| compound | space group | system | theory | remark | result | experiment |
|---|---|---|---|---|---|---|
| hexagonal TiMoSe4 | P-6m2 | applied [0001]–[11-20] shear of +2.25% | rev-vdW-DF2 | - | calculated band-gap energy 0.00 eV | - |
| ScInAl2N4 | P3m1 | -2.25% biaxial strain in the (11-20) plane, other dimensions held | rSCAN | - | hole effective mass (harmonic mean over directions) 0.799 m0; strain energy 17.17 meV/atom; average in-plane stress (σxx + σyy)/2 (tensile > 0) -9.846 GPa | - |
| cubic PtGe | F-43m | pressurized to 4 GPa | r2SCAN | - | calculated band-gap energy 0.00 eV | PtGe (phase not stated) at ambient pressure: band gap = 0 eV (a metal, no gap) |
| orthorhombic TiW | Cmmm | - | PBEsol | without LO-TO splitting | highest optical phonon frequency at Γ 240 1/cm | - |
| vacancy-ordered double perovskite Cs2SnI6 | - | uniaxial strain ε = -0.75% along [111] | PBE | - | a-axis length 12.03 Å; density 4.370 g/cm³; average nearest-neighbor distance 3.205 Å; smallest first-neighbour distance of iodine 2.910 Å; maximum first-shell bond length around iodine 2.910 Å; average strain perpendicular to the loading direction 0.180 % | unstrained Cs2SnI6 (cubic vacancy-ordered perovskite, Fm-3m): a = 11.628 Å (powder XRD) |
| rhombohedral InTe | R3m | pressurized to 1.5 GPa | PBE+D3(BJ) | - | a-axis length 4.246 Å; c lattice constant 25.38 Å; density 6.096 g/cm³; average nearest-neighbor distance 2.788 Å; ⟨dNN⟩ (Te site, 3-fold coordination) 2.828 Å | InTe (tetragonal, I4/mcm) at ambient pressure: density = 6.29 g/cm³ |
| orthorhombic ZrTi2Zn2Sn2 | Fmmm | -3% equibiaxial strain in (010), other strain components zero | PBE | - | average nearest-neighbor distance 2.688 Å; smallest first-neighbour distance of titanium 2.714 Å; maximum first-shell bond length around titanium 2.815 Å | - |
| tetragonal Sr2Cu3O4Cl2 | I4/mmm | - | PW91 | doubtful | electronic DOS in a window of about ±0.4 eV centered on the Fermi energy 0.319 states/eV per atom; largest local spin magnetic moment μ_spin 0.000 μ_B | ordered moment = 0.4 μB (single crystal, for Cu, 10 K, neutron diffraction) |